| Compound | Space group | Case | Method | Remark | Result | observed |
|---|---|---|---|---|---|---|
| MgZnSn4O10 | Amm2 | +2% biaxial strain in the (001) plane | r2SCAN | - | lattice constant a 10.46 angstrom; b 4.024 angstrom; lattice constant c 10.19 angstrom; calculated density 5.611 g/cc; mean nearest-neighbour distance 2.021 angstrom; d$_{min}$(Zn–first shell) 1.953 angstrom | - |
| orthorhombic Na$_2$SiO$_3$ | #36 | - | PBEsol | - | lattice constant a 10.55 angstrom; b 6.098 angstrom; lattice constant c 4.819 angstrom; calculated density 2.616 g/cc; mean nearest-neighbour distance 1.851 angstrom; d$_{min}$(Si–first shell) 1.612 angstrom | a = 10.43, b = 6.02, c = 4.81 Å (diffraction, on the paper's own axes), density = 2.614 g/cm³ |
| monoclinic YSc$_5$N$_6$ | #10 | - | PBEsol | - | lattice constant a 5.565 angstrom; b 3.212 angstrom; lattice constant c 7.864 angstrom; calculated density 4.699 g/cc; mean nearest-neighbour distance 2.240 angstrom; β angle of the conventional unit cell 90.02 deg | - |
| ErSmFe17C2 | Cm | - | PBE | - | lattice constant a 9.627 angstrom; b 8.595 angstrom; lattice constant c 6.477 angstrom; β angle of the conventional unit cell 98.60 deg | - |
| α-SnO | P4/nmm | - | rev-vdW-DF2 | - | lattice constant a 3.846 angstrom; lattice constant c 4.845 angstrom; calculated density 6.243 g/cc; mean nearest-neighbour distance 2.246 angstrom | a = 3.796 Å (litharge type (B10)), density = 6.45 g/cm³ (tetragonal, 298 K) |
| AuSbPI | Pmc21 | at 1 GPa | PBE+D3(BJ) | - | lattice constant a 4.114 angstrom; b 5.105 angstrom; lattice constant c 9.130 angstrom; calculated density 8.254 g/cc; mean nearest-neighbour distance 2.651 angstrom; d$_{min}$(Au–first shell) 2.487 angstrom | - |
| β-Sn3N4 | P63/m | started as P63/m | PBEsol | - | lattice constant a 8.832 angstrom; lattice constant c 3.436 angstrom; calculated density 5.897 g/cc; mean nearest-neighbour distance 2.030 angstrom; smallest separation between any tin atom and another atom 2.025 angstrom | Sn3N4 (γ, spinel, Fd-3m): density = 7.42 g/cm³ |
| trigonal WMo$_3$S$_6$Se$_2$ | #156 | biaxially strained by +3% in the (0001) plane | PBE+D3(BJ) | - | lattice constant a 3.275 angstrom; lattice constant c 24.23 angstrom; calculated density 6.067 g/cc; mean nearest-neighbour distance 2.445 angstrom; d$_{min}$(S–first shell) 2.419 angstrom; distance from sulfur to the furthest atom in its first coordination sphere 2.435 angstrom | - |
| monoclinic Pt$_3$Cd$_3$Sn$_2$ | #6 | biaxially strained by -3% in the (001) plane | PBEsol | - | lattice constant a 5.531 angstrom; b 4.191 angstrom; calculated density 12.61 g/cc; mean nearest-neighbour distance 2.691 angstrom; d$_{min}$(Pt–first shell) 2.622 angstrom; relative change in the (001) interplanar spacing 6.040 % | - |
| TaMo6 | Fmmm | +1% uniaxial strain along [010] | PBE | - | lattice constant a 3.175 angstrom; b 4.558 angstrom; lattice constant c 31.30 angstrom; calculated density 11.10 g/cc; mean nearest-neighbour distance 2.725 angstrom; d$_{min}$(Mo–first shell) 2.713 angstrom | - |
| D022 TiAl$_3$ | - | - | PBE | - | lattice constant a 3.846 angstrom; lattice constant c 8.613 angstrom; calculated density 3.358 g/cc; mean nearest-neighbour distance 2.719 angstrom; d$_{min}$(Al–first shell) 2.719 angstrom; distance from aluminum to the furthest atom in its first coordination sphere 2.887 angstrom | a = 3.854, c = 8.584 Å (diffraction), density = 3.35 g/cm³ |
| PX-phase PbTiO$_3$ | - | biaxially strained by +0.75% in the (001) plane | PBE | - | lattice constant a 12.78 angstrom; lattice constant c 3.784 angstrom; calculated density 6.519 g/cc; mean nearest-neighbour distance 1.932 angstrom; d$_{min}$(O–first shell) 1.783 angstrom; distance from oxygen to the furthest atom in its first coordination sphere 1.961 angstrom | unstrained PbTiO3 (I4/m): a = 12.385, c = 3.82 Å (293 K, synchrotron powder diffraction); unstrained PbTiO3 (macedonite, tetragonal, P4mm): density = 7.82 g/cm³ (natural mineral) |
| monoclinic TaNbW$_2$ | #10 | - | PBEsol | - | lattice constant a 2.779 angstrom; b 4.530 angstrom; lattice constant c 5.307 angstrom; calculated density 16.19 g/cc; mean nearest-neighbour distance 2.771 angstrom; β angle of the conventional unit cell 99.93 deg | - |
| hexagonal Al$_4$B$_4$N$_4$As$_3$P | #187 | - | PBE+D3(BJ) | - | lattice constant a 6.451 angstrom; lattice constant c 6.525 angstrom; calculated density 3.269 g/cc; mean nearest-neighbour distance 1.850 angstrom; d$_{min}$(As–first shell) 1.868 angstrom; distance from arsenic to the furthest atom in its first coordination sphere 1.888 angstrom | - |
| orthorhombic Bi$_2$Se$_3$ | #62 | external pressure of 1.5 GPa | LDA | - | lattice constant a 11.35 angstrom; b 4.044 angstrom; lattice constant c 11.16 angstrom; calculated density 8.491 g/cc; mean nearest-neighbour distance 2.786 angstrom; d$_{min}$(Bi–first shell) 2.743 angstrom | Bi2Se3 (Pnma): a = 11.83, b = 4.09, c = 11.62 Å (diffraction, on the paper's own axes); Bi2Se3 (R-3m) at ambient pressure: density = 7500 kg/m³, or 7.5 g/cm³ |
| rhombohedral HgCdSeTe | #160 | - | PBEsol | - | lattice constant a 4.100 angstrom; lattice constant c 20.46 angstrom; calculated density 8.689 g/cc; mean nearest-neighbour distance 2.874 angstrom | - |
| tetragonal MgHgI$_4$ | #115 | biaxially strained by -0.75% in the (001) plane | PBE+D3(BJ) | - | lattice constant a 4.322 angstrom; lattice constant c 12.73 angstrom; calculated density 5.115 g/cc; mean nearest-neighbour distance 2.786 angstrom; d$_{min}$(I–first shell) 2.742 angstrom; distance from iodine to the furthest atom in its first coordination sphere 2.830 angstrom | - |
| orthorhombic La$_3$CeO$_4$ | #38 | external pressure of 15 GPa | PBE | - | lattice constant a 3.790 angstrom; b 7.572 angstrom; lattice constant c 10.80 angstrom; calculated density 6.653 g/cc; mean nearest-neighbour distance 2.283 angstrom | - |
| cubic Ru$_3$Al | #225 | external pressure of 12 GPa | PBEsol | - | lattice constant a 5.928 angstrom; calculated density 10.53 g/cc; mean nearest-neighbour distance 2.567 angstrom; mean bond length between the Ru site and its 8 nearest neighbours 2.567 angstrom | - |
| Gd4Co2In5 | P2/m | - | PBE+U | - | lattice constant a 7.735 angstrom; b 3.657 angstrom; lattice constant c 9.528 angstrom; β angle of the conventional unit cell 95.10 deg | - |
| Ga2Se2Te | R3m | - | PBE+D3(BJ) | - | lattice constant a 3.753 angstrom; lattice constant c 28.29 angstrom; calculated density 6.136 g/cc; mean nearest-neighbour distance 2.628 angstrom | - |
| trigonal Hg$_3$S$_2$Se | #156 | external pressure of 4 GPa | PBE | - | lattice constant a 4.192 angstrom; lattice constant c 10.30 angstrom; calculated density 7.886 g/cc; mean nearest-neighbour distance 2.549 angstrom | - |
| In4S3Se3 | R32 | - | PBE | - | lattice constant a 6.836 angstrom; lattice constant c 18.40 angstrom; calculated density 5.301 g/cc; mean nearest-neighbour distance 2.664 angstrom; d$_{min}$(Se–first shell) 2.699 angstrom; distance from selenium to the furthest atom in its first coordination sphere 2.855 angstrom | - |
| Li4MgZnSiGeO8 | Pm | at 4.5 GPa | PBEsol | - | lattice constant a 4.880 angstrom; b 6.131 angstrom; lattice constant c 5.338 angstrom; calculated density 3.599 g/cc; mean nearest-neighbour distance 1.778 angstrom; d$_{min}$(Ge–first shell) 1.751 angstrom | - |
| Ca4Co6O13 | Fmm2 | - | PBE+U | - | lattice constant a 12.80 angstrom; b 12.80 angstrom; lattice constant c 9.047 angstrom | - |
| rutile VO$_2$ | - | biaxially strained by +1.6% in the (001) plane | PBEsol | - | lattice constant a 4.612 angstrom; lattice constant c 2.775 angstrom; calculated density 4.666 g/cc; mean nearest-neighbour distance 1.908 angstrom; d$_{min}$(V–first shell) 1.908 angstrom; distance from vanadium to the furthest atom in its first coordination sphere 1.951 angstrom | unstrained VO2 (C4 (rutile type), P42/mnm): density = 4.65 g/cm³; unstrained VO2 (rutile, P42/mnm): a = 4.54 Å (X-ray diffraction) |
| monoclinic CuSe$_2$O$_5$ | #15 | biaxially strained by +1.5% in the (010) plane | r2SCAN+D3(BJ) | not the ground state | lattice constant a 12.44 angstrom; b 4.848 angstrom; lattice constant c 7.911 angstrom; calculated density 4.540 g/cc; mean nearest-neighbour distance 1.732 angstrom; d$_{min}$(Se–first shell) 1.675 angstrom | CuSe2O5 (monoclinic C2/c): a = 12.272, b = 4.856, c = 7.975 Å (powder X-ray diffraction, on the paper's own axes) |
| Pd3AuCu4 | Pmm2 | - | PBEsol | - | lattice constant a 3.810 angstrom; b 5.316 angstrom; lattice constant c 5.273 angstrom; calculated density 11.98 g/cc; mean nearest-neighbour distance 2.582 angstrom; d$_{min}$(Cu–first shell) 2.557 angstrom | - |
| trigonal Cs$_3$YV$_2$O$_8$ | #164 | - | PBE+U | - | lattice constant a 6.166 angstrom; lattice constant c 8.487 angstrom | - |
| rhombohedral Li$_2$BiNbO$_6$ | #148 | biaxially strained by +1% in the (0001) plane | PBE | - | lattice constant a 5.319 angstrom; lattice constant c 14.34 angstrom; calculated density 5.841 g/cc; mean nearest-neighbour distance 2.002 angstrom; d$_{min}$(Bi–first shell) 2.141 angstrom; distance from bismuth to the furthest atom in its first coordination sphere 2.141 angstrom | - |
| GaAlP2 | P3m1 | at 2 GPa | r2SCAN | - | lattice constant a 3.823 angstrom; lattice constant c 12.60 angstrom; calculated density 3.304 g/cc; mean nearest-neighbour distance 2.346 angstrom; d$_{min}$(Al–first shell) 2.345 angstrom; distance from aluminum to the furthest atom in its first coordination sphere 2.359 angstrom | - |
| monoclinic Au$_6$In$_4$SnBi | #12 | biaxially strained by -3.6% in the (010) plane | PBE | - | lattice constant a 14.19 angstrom; b 5.328 angstrom; lattice constant c 9.192 angstrom; calculated density 11.80 g/cc; mean nearest-neighbour distance 2.806 angstrom; d$_{min}$(Au–first shell) 2.764 angstrom | - |